Calculated properties

At the PBE level, Hf5N5O2 in C2/m shows a lattice constant a of 10.44 Å, a lattice constant b of 3.078 Å and a lattice constant c of 9.149 Å.
At the SevenNet-0+D3(BJ) (machine-learned potential) level, the gallium selenide GaSe in P-6m2 shows a formation energy of -0.58 eV/atom. In experiments on it, the formation enthalpy is -159 kJ/mol (298 K).
At the PBE+D3(BJ) level, a two-dimensional (2D) nanosheet of Hf3ZrN4Cl4 in Cm (1 monolayer) shows a cleavage energy of 0.29 J/m2.
At the LDA level, TiSiO4 in P321 shows a calculated widest gap near the Fermi level of 3.443 eV and a calculated gap between filled and empty levels of 3.443 eV.
At the PBEsol level, ordered W0.5Mo0.5Si2 in C2/m shows a formation energy of -0.52 eV/atom.
At the PBE level, wurtzite CdSe(10-10) in P6_3mc (film 3.8 angstroms in thickness) shows a surface energy of 0.20 J/m2.
According to rSCAN, hcp Co(0001) (film 17.8 angstroms in thickness) has a density of states within about 0.2 eV of the Fermi level of 0.710 states/eV per atom, a spin polarisation near the Fermi level of -63.17 % and a largest spin moment on one atom of 1.944 μB.
At the PBEsol+D3 level, a (11-20) thin film of B2NP (with a thickness of about 7 Å, orientation given in the ordered crystal's own axes) shows an ionization energy of 4.93 eV.
According to PBEsol, the titanium aluminum gallium oxide Ti2AlGaO6 in R3 has a volume of 9.8 Å³/atom.
According to LDA, Cu6Br5Cl in P31m has a formation energy of -0.43 eV/atom.
At the r2SCAN level, a neutral N vacancy (site 5 of 8) in GeSi2N4 in Pm (28-atom cell) (remark: doubtful) shows a calculated widest gap near the Fermi level of 1.905 eV.
According to PBEsol, a Cl dopant on an O site (Cl_O) (next to 1 Pt and 2 Ru) in ruthenium platinum oxide RuPtO4 in Cmmm (1 out of 16) has a density of states within about 0.4 eV of the Fermi level of 0.573 states/eV per atom.
At the PBE level, a neutral Ag antisite on the Al site (Ag_Al) in silver aluminum telluride AgAlTe2 in R-3m (supercell size: 52 atoms) shows a mean outward shift of the defect site's first shell of neighbours of 0.107 Å and a largest shift of a host atom of 0.109 Å.
According to r2SCAN, ε-FeSi(0 0 1) (film 20.0 angstroms in thickness) (remark: doubtful) has a work function of 4.59 eV.
At the PBEsol level, a Cd dopant on an In site (Cd_In) (site 1 of 2) in indium gallium nitride InGa2N3 in Cm (1 out of 4) (remark: doubtful) shows a net spin moment of the cell of 0.090 μB and a largest spin moment on one atom of 0.030 μB.
At the HSEsol level, a (1 0 0)-oriented surface of rutile (TiO2) (film 6.9 angstroms in thickness) shows an ionization energy of 8.95 eV. Experiment gives TiO2 (P42/mnm) an ionisation energy of 8 eV ((110) face).
According to PBE, Pb5S4Se in C2/m (remark: doubtful) has a mean electron effective mass of 0.15 m_e.
At the PBE level, tetragonal SrTiO3 in I4/mcm shows a volume of 12.2 Å³/atom. As measured, it has a volume of 11.84 Å³/atom (diffraction).
According to rev-vdW-DF2, a two-dimensional (2D) nanosheet of iron selenide FeSe in P4/nmm (3L) (remark: doubtful) has a cleavage energy of 0.39 J/m2.
According to PBE, a N dopant on an O site (N_O) (site 2 of 3) in niobium oxide Nb2O5 in Pbam (1 out of 20) has a net spin moment of the cell of 1 μB and a largest spin moment on one atom of 0.487 μB.
According to LDA, an As dopant on a Sn site (As_Sn) (3-fold site) in PtSiCSn in R3m (doped with 25% arsenic) has a density of states within about 0.4 eV of the Fermi level of 0.246 states/eV per atom.
At the PBE+D3 level, SiGe2N4 in P2_1/m shows a calculated band gap of 2.79 eV.
At the PBEsol level, InBNAs in R3m shows a lattice constant a of 3.452 Å, a lattice constant c of 17.18 Å, a density of 6.029 g/cm³, a mean distance to the nearest neighbour of 1.833 Å and a shortest distance between two atoms of 1.517 Å.
At the PBE level, a (1 1 0)-oriented surface of molybdenum arsenide Mo5As4 in I4/m (film 20.3 angstroms in thickness) shows a work function of 4.11 eV.